DFT results

the NiHf2AsP(10-10) surface in P63/mmc, #194 (9.8 Å film) was studied in r2SCAN+rVV10, where its mean density of states in a window of roughly ±0.2 eV centred on EF equals 0.413 states/eV per atom.

Within HSE12, BeGeN2 in I-42d, #122 is found to have a calculated smallest valence-to-conduction band gap at the same k-point of 4.939 eV. In experiments on BeGeN2 (Pmc21), the band gap is 4.9 eV (powder, diffuse reflectance).

Within PBEsol, N(O) (site 8 of 8) in Ti2NbHfO8 in Pmm2, #25 (1 in 16) is found to have a ΔE_sub of 3.0 eV.

Within r2SCAN+D3(BJ), HfSb2 in P4/nmm is found to have a mean density of states in a window of roughly ±0.4 eV centred on EF of 0.322 states/eV per atom.

Within r2SCAN, Nb5TaS8 in Pm, #6 is found to have a formation enthalpy of -1.3 eV atom⁻¹.

Zn3Pd4Mg in P4/mmm, #123 was studied in MACE-MPA-0 (machine-learned potential), where its Hill-averaged shear modulus GH equals 35.75 GPa, its aggregate Young's modulus Y (VRH) equals 97.12 GPa, its elastic constant C11 equals 172.5 GPa, its elastic constant C12 equals 71.17 GPa, its elastic constant C13 equals 108.8 GPa and its elastic constant C33 equals 115.2 GPa.

F substituting for O (site 2 of 6) in Hf5ZrN4O6 in Cm (8.33% F) was studied in PBEsol (remark: doubtful), where its net spin magnetisation per cell equals 0.118 μ_B and its maximum spin magnetic moment on a single atom equals 0.017 μ_B.

hexagonal InGdO3 was studied in r2SCAN, where its calculated largest eigenvalue gap in the neighborhood of the Fermi level equals 2.376 eV and its calculated HOMO-LUMO gap equals 2.376 eV.

the Ga4InAsSb4(100) surface in Imm2, #44 (8.7 Å film) was studied in LDA, where its ionisation energy equals 4.7 eV.

Within PBEsol, S(Te) in Sn3Te in P4/mmm, #123 (1 in 8) is found to have a ΔE_sub of -0.3 eV.

the AuPtScMg(110) surface in F-43m, #216 (4.6 Å film) was studied in HSE06 (remark: doubtful: it includes the strain energy of another functional's geometry), where its surface energy σ equals 1.1 J m⁻².

Within HSE06, Nb7Ti in I4/mmm, #139 is found to have a mean density of states in a window of roughly ±0.2 eV centred on EF of 1.293 states/eV per atom.

TaNb2VO8 in Imm2, #44 was studied in HSE06 (remark: not the ground state), where its maximum spin magnetic moment on a single atom equals 2.137 μ_B.

Within r2SCAN+rVV10, the Ga5Co2Ba(100) surface in Immm, #71 (8.1 Å film) is found to have a surface energy σ of 1.3 J m⁻².

Within PBEsol, AlNiSc in P-62m, #189 (remark: doubtful) is found to have a mean density of states in a window of roughly ±0.2 eV centred on EF of 0.744 states/eV per atom.

The (001) surface of Ti4NiAl7 in Immm (12.0 Å film) was studied in r2SCAN, where its surface energy σ equals 1.8 J m⁻².

Within PBEsol, FeWV2 in Fm-3m, #225 is found to have a calculated energy gap of 0.0 eV.

the WTi3(001) surface in Cmcm, #63 (6.6 Å film) was studied in WC, where its mean density of states in a window of roughly ±0.2 eV centred on EF equals 1.560 states/eV per atom.

Within r2SCAN, As substituting for Sb in Nb5Ge2Sb in Fmmm (1 in 4) is found to have a ΔE_sub of -0.8 eV.

Within LDA, a sheet of MnTa2F12 in P-1 (2 layers) is found to have an ionisation energy of 7.1 eV.

A two-dimensional (2D) nanosheet of Bi4Sb2SeTe8 in Cm, #8 (2 layers) was studied in r2SCAN+D3(BJ), where its cleavage energy equals 0.3 J m⁻².

Within PBEsol, Cu2Ag4Fr2TeS3 in Cm, #8 is found to have a direction-averaged hole mass mh (harmonic mean) of 0.593 m_e and a mixing energy relative to FrAg2CuTe2 and FrAg2CuS2 in the C2/m structure of 5.222 meV per atom.

A slab cut parallel to the (111) plane of Pt (about 9 Å thick, with Ni for the outermost Pt) was studied in WC, where its mean density of states in a window of roughly ±0.2 eV centred on EF equals 1.834 states/eV per atom, its spin polarization around the Fermi energy equals -67.65 % and its maximum spin magnetic moment on a single atom equals 0.890 μ_B.

Nb substituting for W in Y2WO6 in P42/mnm (1 in 4) was studied in HSE06, where its calculated largest eigenvalue gap in the neighborhood of the Fermi level equals 3.718 eV, its calculated HOMO-LUMO gap equals 0.319 eV, its net spin magnetisation per cell equals 1 μ_B and its maximum spin magnetic moment on a single atom equals 0.224 μ_B.